Calculated properties

cubic YGaF$_6$ in Fm-3m, cubic / SevenNet-0 (machine-learned potential) (remark: without LO-TO splitting) / top zone-centre optical mode: 610 cm^-1
tetragonal MoRu$_3$Al$_2$ in P4/mmm, tetragonal, on the lattice of MoRu3Si2 / DFT (r2SCAN) (remark: without LO-TO splitting) / top zone-centre optical mode: 370 cm^-1
tetragonal ordered Ge$_{0.375}$Si$_{0.625}$ in I-42m, tetragonal / GFN1-xTB (tight binding) (remark: without LO-TO splitting) / top zone-centre optical mode: 413 cm^-1
hexagonal YAgAs in P6$_3$/mmc, hexagonal / MACE-MPA-0 (machine-learned potential) (remark: without LO-TO splitting) / top zone-centre optical mode: 201 cm^-1
cubic V$_6$RhSi in Pm-3, cubic / DFT (r2SCAN) (remark: without LO-TO splitting) / top zone-centre optical mode: 336 cm^-1
orthorhombic ZrIrSi in Pnma, orthorhombic / DFT-PBEsol (remark: without LO-TO splitting) / top zone-centre optical mode: 402 cm^-1
hexagonal diamond Si in P6$_3$/mmc, hexagonal, -1% uniaxial strain along [0001] / HSE12 (remark: without LO-TO splitting) / top zone-centre optical mode: 537 cm^-1 [expt.: unstrained Si (4-layer polytype, P63/mmc): highest zone-centre phonon = 516 cm⁻¹ (powder, Raman at room temperature)]
Sc2Ni2Si in Immm / hybrid DFT (HSE06) (remark: without LO-TO splitting) / top zone-centre optical mode: 370 cm^-1
Rb2LiIrO6 in Fm-3m / DFT-PBEsol (remark: without LO-TO splitting) / top zone-centre optical mode: 751 cm^-1
tetragonal Sr$_2$IrH$_5$ in I4mm, tetragonal / SOGGA (remark: without LO-TO splitting) / top zone-centre optical mode: 1949 cm^-1
rhombohedral AgGaTe$_2$ in R3m, rhombohedral, on the lattice of AgInTe2 / DFT (r2SCAN) (remark: without LO-TO splitting) / top zone-centre optical mode: 199 cm^-1
cubic ScCu$_4$In in F-43m, cubic / DFT-PBEsol (remark: without LO-TO splitting) / top zone-centre optical mode: 314 cm^-1
Tl3TeBr in C2/m / DFT (r2SCAN) (remark: without LO-TO splitting) / top zone-centre optical mode: 103 cm^-1
cubic Pd$_3$In in Pm-3m, cubic, -1% uniaxial strain along [001] / DFT (LDA) (remark: without LO-TO splitting) / top zone-centre optical mode: 215 cm^-1
tetragonal VPd$_2$Ni in P4/mmm, tetragonal, on the lattice of VPd2Au / hybrid DFT (HSE06) (remark: without LO-TO splitting) / top zone-centre optical mode: 220 cm^-1
3R-MoSSe / rev-vdW-DF2 (remark: without LO-TO splitting) / top zone-centre optical mode: 428 cm^-1 [expt.: MoSSe (Janus 2H-type monolayer, P3m1): highest zone-centre phonon = 441 cm⁻¹ (monolayer, 298 K, Raman)]